Simulation summary

tetragonal HfSiO4 (I41/a) (on the lattice of TiSiO4) was studied in r2SCAN (remark: without LO-TO splitting), where its highest-frequency Γ mode without LO–TO splitting equals 1017 cm-1. In the lab, unstrained HfSiO4 (I41/amd) shows a highest zone-centre phonon of 1018 cm⁻¹ (Raman spectroscopy). Within PET-OMat-S (machine-learned potential), tetragonal CaLaLuZn (I4/mmm) is found to have a formation enthalpy of -0.1 eV per atom. tetragonal CuGa2AsTe2 (I-4m2) was studied in r2SCAN, where its directionally averaged hole effective mass (harmonic mean) equals 0.112 mₑ. SrAgIn (Imm2) was studied in r2SCAN, where its formation enthalpy equals -0.5 eV per atom. Within PBEsol, rhombohedral CsOsF6 (R-3m) is found to have a magnetic moment of 0.4 μ_B/atom. Within r2SCAN, Sc2Cu3RhSi4 (C222) is found to have an electronic density of states near the Fermi level (within about 0.4 eV) of 0.410 states/eV per atom, a maximum zone-centre phonon frequency ω_max of the modelled cell of 502.2 cm-1 and a mixing energy relative to ScRh2Si2 and ScCu2Si2 in the I4/mmm structure of 24.73 meV atom⁻¹. Within r2SCAN, D022 MoNi3 is found to have an e-ph resistivity at room temperature (I ∥ ab) of 14.62 μΩ·cm, a phonon-limited electrical resistivity ρc at room temperature of 60.04 μΩ·cm, an electron-phonon interaction constant lambda of 0.386 and a mean free path of electrons at room temperature of 5.144 nm. Within PBEsol, tetragonal KMg4SbBi2 (P4/mmm) (+2.4% uniaxial strain along [001], other dimensions held) (remark: without LO-TO splitting) is found to have a highest-frequency Γ mode without LO–TO splitting of 261 cm-1. tetragonal ordered Zr0.5Ti0.5GeTe (P4mm) was studied in LDA, where its formation enthalpy equals -0.8 eV per atom. hexagonal ordered LiBaSb0.5As0.5 (P-6m2) was studied in PBEsol, where its mean atomic volume equals 29 Å^3/atom. Within BEEF-vdW, cubic MgNbZn2 (Fm-3m) is found to have a min. optical phonon freq. at Γ (imag. as negative) of 157.2 cm-1. trigonal ordered Mg0.125Cd0.25Zn0.625Se (P3m1) was studied in r2SCAN, where its computed energy band gap equals 1.5 eV. Within vdW-DF-cx, monoclinic CaPbSn2Te4 (P2/m) is found to have a computed energy band gap of 0.6 eV. In2ZrF6 (C2/m) was studied in r2SCAN, where its unit cell dimension a equals 6.876 Å, its b lattice parameter equals 7.637 Å, its c-axis lattice parameter equals 7.090 Å, its ρ_calc equals 4.144 g/cm3, its average nearest-neighbor distance equals 2.125 Å and its lattice parameter β (conventional cell) equals 110.6 °. tetragonal ordered W0.625Mo0.375 (P4/mmm) was studied in MACE-MPA-0 (machine-learned potential), where its mean atomic volume equals 16 Å^3/atom. Ga3AlAsSb3 (Cm) was studied in r2SCAN, where its unit cell dimension a equals 14.13 Å, its b lattice parameter equals 4.266 Å, its c-axis lattice parameter equals 7.380 Å, its ρ_calc equals 5.129 g/cm3, its average nearest-neighbor distance equals 2.559 Å and its lattice parameter β (conventional cell) equals 100.0 °.